Simulation summary

When AlInO3 (space group Pm-3m, No. 221) (on the lattice of LaAlO3) is calculated with DFT (PBEsol), the density of states within about 0.2 eV of the Fermi level is 0.284 states/eV per atom.
In the lab, LiNbO3 (R3c) shows an optical gap of 3.79 eV. When ferroelectric LN (space group R3c, No. 161) is calculated with HSE06@PBE, the calculated band gap is 5.46 eV.
When AgZn3 (space group P-6m2) (+2.4% biaxial strain in the (0001) plane) is calculated with r2SCAN meta-GGA, the volume is 15.5 Å³ per atom.
We ran r2SCAN meta-GGA on F4KNaNi (space group Fmm2, No. 42) and found that its mean electron mass is 5.28 electron masses.
When Ge3P4 (space group P6_3/m, No. 176) is calculated with PET-OMat-S (machine-learned potential), the energy of formation is 0.23 eV per atom.
We ran DFT-LDA on O9Pb3Ti2Zr (space group P4mm, No. 99) and found that its mean electron mass is 0.95 electron masses.
We ran MACE-MPA-0 (machine-learned potential) on C5Si4Ta (space group P3m1, No. 156) and found that its shear modulus (Hill average) is 113.2 GPa, its Young's modulus (Hill average) is 286.8 GPa, its elastic constant C11 is 376.4 GPa, its elastic constant C12 is 122.3 GPa, its elastic constant C13 is 101.1 GPa and its elastic constant C33 is 442.6 GPa.
We ran PET-OMAD-S (machine-learned potential) on GeN4Sn2 (space group P2_1/m, No. 11) (at 5 GPa) and found that its volume is 14.4 Å³ per atom.
We ran DFT-LDA on LuO3Y (space group P3m1, No. 156) and found that its density is 8.377 g/cm³, its mean distance to the nearest neighbour is 2.206 Å, its lattice constant a is 3.558 Å, its lattice constant c is 5.638 Å and its mean distance from the Lu site to its 7 nearest neighbours is 2.289 Å.
When Ge3Sn2 (space group R-3m, No. 166) is calculated with PET-OMat-S (machine-learned potential), the volume is 28.8 Å³ per atom.
We ran PBE+D3(BJ) on Cl2P5 (space group R-3m, No. 166) and found that its volume is 18.0 Å³ per atom.
We ran rev-vdW-DF2 on CrPtTe4 (space group P2/m, No. 10) (at 4 GPa) and found that its net moment is 0.46 μB per atom.
When AlN6Sc2Y3 (space group P2/m, No. 10) is calculated with DFT-LDA (remark: doubtful: it includes the strain energy of another functional's geometry), the energy of formation is -1.93 eV per atom.
When Cu2InO4Sc (space group P-3m1, No. 164) (+3% biaxial strain in the (0001) plane) is calculated with MACE-MPA-0 (machine-learned potential), the volume is 14.3 Å³ per atom.
We ran DFT (PBE) on a two-dimensional (2D) nanosheet of S7SeSn3Zr and found that its electron affinity is 5.88 eV.
We ran DFT (PBEsol) on a two-dimensional (2D) nanosheet of Ge4S7Se (on the lattice of Sn4SeS7) (remark: doubtful) and found that its electron affinity is 5.99 eV.
We ran DFT (PBEsol) on CdHgSSe (space group P3m1, No. 156) and found that its volume is 27.3 Å³ per atom.
We ran GFN1-xTB (tight binding) on CoNi2Si6 (space group I4/mmm, No. 139) (-1% uniaxial strain along [100]) and found that its volume is 14.4 Å³ per atom.
When CaCr4O12Sr3 (space group Pm, No. 6) is calculated with PBE+U, the energy of formation is -2.59 eV per atom.
We ran DFT-LDA on TiCo3 (space group I4/mmm) and found that its net moment is 0.68 μB per atom.
We ran SevenNet-l3i5 (machine-learned potential) on B4CrMo (space group P6/mmm, No. 191) (+1.5% uniaxial strain along [1-100]) and found that its volume is 8.2 Å³ per atom.
We ran PBE+D3(BJ) on NbS3SeTa (space group P3m1, No. 156) (+0.8% biaxial strain in the (0001) plane) and found that its strain normal to the (0001) plane is -0.325 %.
We ran optB88-vdW on MoSe3TeW (space group P1, No. 1) and found that its hole mass (harmonic mean over directions) is 1.061 m_e.
We ran DFT (PBE) on AlGaNP (space group P3m1, No. 156) (remark: without LO-TO splitting) and found that its top optical phonon is 647 cm⁻¹.
We ran DFT (PBE) on AlAuLa (space group P6_3/mmc, No. 194) and found that its density of states within about 0.2 eV of the Fermi level is 0.972 states/eV per atom.
We ran DFT (PBE) on Co2FePd (space group P-6m2, No. 187) and found that its density of states within about 0.2 eV of the Fermi level is 1.087 states/eV per atom, its mean Fermi velocity is 2.501 10⁵ m/s, its spin polarisation near the Fermi level is -67.39 % and its largest spin moment on one atom is 2.456 μB.
We ran AM05 on Zr3CN2 (space group P-3m1) (+1.5% uniaxial strain along [1-100]) and found that its density of states within about 0.2 eV of the Fermi level is 0.293 states/eV per atom.
When Al2AsSb (space group R3m, No. 160) is calculated with DFT (PBEsol) (remark: without LO-TO splitting), the top optical phonon is 355 cm⁻¹.
Experiment gives CdH2O2 (P-3m1) a band gap of 4.45 eV (nanostructure, 40 nm, optical absorption). When CdH2O2 (space group P-3m1, No. 164) (-1.5% uniaxial strain along [0001]) is calculated with HSE06@PBE, the calculated band gap is 3.19 eV.
When Sc2InGaO6 (space group P-6m2) is calculated with DFT (PBEsol), the mean electron mass is 0.39 electron masses.
We ran r2SCAN meta-GGA on Ca2MnO6Ti (space group Fm-3m, No. 225) (on the lattice of Sr2TiMnO6) and found that its net moment is 0.30 μB per atom.
We ran DFT (PBE) on HgS2Se2Zn3 (space group Cm, No. 8) and found that its energy of formation is -0.57 eV per atom.